Computed values

formula & space group & system & theory & remark & result & experiment \\
\hline
ilmenite-type LiNbO$_{3}$ & - & under uniaxial strain of +1.5% in the [1$\bar{1}$00] direction & GGA-PBEsol & doubtful & hole mass (harmonic mean over directions) 1.732 m_e & - \\
CrCuPt$_{6}$ & P4/mmm & P4/mmm ordering, 67% unlike pairs & r²SCAN & doubtful: it includes the strain energy of another functional's geometry & energy relative to the Fm-3m order -12.06 meV/atom & - \\
Hf$_{3}$S$_{8}$Zr & R$\bar{3}$m & - & r²SCAN+D3(BJ) & - & energy of formation -1.89 eV/atom & - \\
Cl$_{6}$FeKLu & P312 & - & WC & - & largest spin moment on one atom 3.587 μB & - \\
Co$_{4}$MoRh$_{2}$W & Amm2 & - & r²SCAN & - & density of states within about 0.2 eV of the Fermi level 0.570 states/eV per atom; spin polarisation near the Fermi level 14.98 %; largest spin moment on one atom 1.311 μB & - \\
Ga$_{2}$MnPt & P4/mmm & - & MS-B86bl & not the ground state & density of states within about 0.2 eV of the Fermi level 0.410 states/eV per atom; mean Fermi velocity 4.339 10⁵ m/s; spin polarisation near the Fermi level -27.53 %; largest spin moment on one atom 2.603 μB & - \\
Sb$_{4}$Si$_{3}$ & C2/m & at p = 7.5 GPa & GGA-PBEsol & - & density 6.720 g/cm³; mean distance to the nearest neighbour 2.628 Å; mean distance from the Si site to its first shell of neighbours 2.941 Å & - \\
Au$_{2}$Mg$_{3}$Zn & Cmmm & - & TM & doubtful: the k-mesh, or the interpolation on it, may be too coarse & density of states within about 0.2 eV of the Fermi level 0.267 states/eV per atom & - \\
TaSn2SSe5 & P3m1 & -2.25% biaxial strain in the (0001) plane & SCAN & - & density of states within about 0.2 eV of the Fermi level 0.243 states/eV per atom & - \\
HfInV$_{2}$ & P4/mmm & - & OFR2 & not the ground state; doubtful & energy of formation 0.12 eV/atom & - \\
CoGeV & P4/nmm & - & GGA-PBEsol & - & volume 14.1 Å³/atom & - \\
GeO$_{4}$Zr & Cmmm & - & LDA & - & elastic Debye temperature 665.7 K; hole mass (harmonic mean over directions) 1.628 m_e & - \\
HfNi4Cd & F-43m & - & LDA & - & energy of formation -0.41 eV/atom & - \\
CuPt-ordered AsGa$_{2}$P & R3m & - & PBEsol+SOC & - & mean electron mass 0.08 m_e & - \\
Ni$_{5}$Pt$_{3}$ & R$\bar{3}$m & at p = 2.5 GPa & GGA-PBEsol & - & volume 12.4 Å³/atom & - \\
CdGaLiSe$_{4}$Zn & I$\bar{4}$ & - & mTASK & - & mean electron mass 0.24 m_e & - \\
Cu$_{2}$Fe$_{2}$O$_{5}$S$_{2}$Sr$_{3}$ & I4/mmm & biaxially strained by +1% in the (001) plane & PBEsol+DMFT & - & calculated band gap 1.72 eV & - \\
CaS$_{2}$Sn & R$\bar{3}$m & - & r²SCAN & - & energy relative to the P4/mmm order 44.69 meV/atom & - \\
C$_{4}$H$_{10}$Br$_{2}$CuN$_{10}$ & P$\bar{1}$ & at p = 4 GPa & rVV10 & doubtful & hole mass (harmonic mean over directions) 4.130 m_e & - \\
BeMnTe$_{2}$ & I$\bar{4}$2d & - & WC & not the ground state & net moment 1.25 μB/atom & - \\
BiLi$_{9}$Sb$_{2}$ & Immm & - & GGA-PBEsol & without LO-TO splitting & top optical phonon 399 cm-1 & - \\
dhcp Co & - & - & MS0 & - & net moment 1.78 μB/atom & Co (α): saturation moment per atom 1.71 μB \\
Ca2NCl & R-3m & +3% shear strain between [1-100] and [11-20] & GGA-PBEsol & - & energy relative to the unstrained cell 2.520 meV/atom; shear stress 1.449 GPa & - \\
BiIn$_{4}$P$_{2}$Sb & Pmm2 & under uniaxial strain of -0.5% in the [100] direction & r²SCAN & - & longest distance from Bi to its first shell of neighbours 2.856 Å; mean transverse strain 0.133 % & - \\
AgAlS$_{2}$ & R3m & - & HSE & - & volume 18.5 Å³/atom & AgAlS2 (P3m1): volume 18.14 Å³/atom (diffraction) \\
Br$_{2}$Cl$_{4}$KSbZn & C2 & - & HSE & - & mean electron mass 1.09 m_e & - \\
P$_{4}$Sn$_{3}$ & P$\bar{4}$3m & biaxially strained by +1.6% in the (111) plane & HSE06+BSE & - & median energy of the optical transitions 3.640 eV & - \\
AlAs$_{2}$Ga$_{3}$N$_{2}$ & Pm & biaxially strained by -2% in the (001) plane & r²SCAN & - & density of states within about 0.2 eV of the Fermi level 0.032 states/eV per atom; energy relative to the unstrained cell 8.901 meV/atom; mean in-plane stress, positive in tension -4.369 GPa & - \\
Ge$_{5}$SnV$_{3}$ & C2 & - & GGA-PBEsol & - & volume 15.1 Å³/atom & - \\
Ag$_{2}$Cu$_{3}$Ru & P3m1 & - & MS-PBEl & - & net moment 0.14 μB/atom & - \\
AuO$_{2}$Sr & C2/m & - & HSE & - & volume 15.9 Å³/atom & - \\
CNRb & R3m & - & RPA@r²SCAN & - & energy of formation -0.41 eV/atom & CNRb (Fm-3m): formation enthalpy -0.404 eV/atom (298.15 K) \\